DFT results

formula, symmetry, system, theory, remark, volume [Å³ per atom], experiment
C12H10O2, P21/c, -, r2SCAN+D3(BJ), -, 10, "volume = 10.25 Å³/atom (150 K, diffraction)"
trigonal tin(IV) oxide (SnO2), "P-3m1, #164", -, r2SCAN+D3(BJ), -, 13, SnO2 (P42/mnm): volume = 11.91 Å³/atom (diffraction)
HfRuRhIn, P-43m, -, r2SCAN, -, 17, -
C5H5FIN, P21/m, -, rVV10, -, 13, -
C40 vanadium disilicide, "P6222, #180", "ε_[0001] = +2%, uniaxial", PET-OMat-S (machine-learned potential), -, 13, unstrained VSi2 (P6422): volume = 12.82 Å³/atom (diffraction)
cubic PbNbS3, "Pm-3m, #221", -, rMS-RPBEl, -, 23, -
orthorhombic Zr2TiGe6, "C222, #21", -, BLYP, -, 19, -
rhombohedral In4BN2As3, "R3m, #160", -, r2SCAN, -, 20, -
orthorhombic RuCo, "Pmma, #51", -, BEEF-vdW, doubtful, 12, -
tetragonal MnPd2PtNi4, "P4/mmm, #123", -, PBEsol, -, 12, -
cubic ZrMnRhGe, "F-43m, #216", -, MS2, -, 15, -
tetragonal TiNi6Sb, "P4/mmm, #123", -, SG4, -, 12, -
trigonal barium titanium trisulfide (BaTiS3), "P3m1, #156", -, LAK, -, 25, BaTiS3 (P63/mmc): volume = 22.92 Å³/atom (diffraction)
rhombohedral Ta2Ag2C, "R-3m, #166", -, PBEsol, -, 15, -
monoclinic OsHBr2Cl4, "C2/m, #12", -, CHGNet 0.3.0+D3(BJ) (machine-learned potential), -, 24, -
tetragonal AuIn3As2Se2, "P-4m2, #115", -, LDA, -, 27, -